Simulation summary

Bi3LuO6 (R3) by r2SCAN+rVV10 → theoretical density 9.75 g/cm³, decomposition energy (negative if stable) 66 meV/atom, energy of cohesion 4.85 eV per atom
CoCl2 (Cm) by r2SCAN+rVV10 → magnetic moment per atom 0.50 μB/atom
smithsonite (zinc(II) carbonate) (R-3c) by PBE0 → volume 9.4 Å^3/atom; vs experiment: volume = 9.39 Å³/atom (diffraction)
BaSi2O2N2 (P21) by r2SCAN meta-GGA → volume 13.7 Å^3/atom; vs experiment: BaSi2O2N2 (Pbcn): volume = 13.27 Å³/atom (diffraction)